Calculated properties

Q: What does PET-MAD-S 1.6 (machine-learned potential) give for a substitutional silicon impurity at the aluminum site in C15 Al₂Ca (1 in 16)?
A: The substitution energy is 0.07 eV.

Q: What does SevenNet-l3i5 (machine-learned potential) give for orthorhombic NiSi in Pnma?
A: The volume is 12.2 Å³ per atom.
In experiments on it, the volume is 12.10 Å³/atom (diffraction).

Task: estimate the PET-OMat-S (machine-learned potential) result for ordered Hf₀.₅Ti₀.₅Si in P2₁/m.
Answer: volume 16.1 Å³ per atom

Task: estimate the DFT-PBE result for AlCu₅ in C2/m.
Answer: near-Fermi-level density of states (DOS, window half-width ≈ 0.2 eV) 0.292 states/eV per atom

Q: What does DFT-PBE give for the (11-20) surface of In3P2As in P3m1 (4.3 Å film)?
A: The mean distance to the closest neighbouring atom is 2.533 Å, the geometric slab thickness excluding atomic radii is 2.867 Å and the shortest interatomic distance d_min is 2.509 Å.

Q: What does DFT-PBEsol give for the HgTe(110) surface in F4̄3m (9.2 Å film)?
A: The mean distance to the closest neighbouring atom is 2.764 Å, the geometric slab thickness excluding atomic radii is 7.410 Å and the shortest interatomic distance d_min is 2.756 Å.

Q: What does r2SCAN+D4 give for the (10-10) surface of lonsdaleite (C) in P63/mmc (6.5 Å film, hydrogen-capped)?
A: The calculated bandgap is 2.74 eV.
When bulk C (adamantine) is measured, the band gap is 5.6 eV (300 K).

Task: estimate the DFT (r2SCAN) result for a substitutional selenium impurity at the tellurium site in Pb₃S₂Te in P3̄m1 (1 in 4).
Answer: lattice parameter a 4.336 Å, lattice parameter c 10.62 Å, mean distance between the dopant and its 6 nearest neighbours 3.128 Å and relative change in volume per atom -1.347 %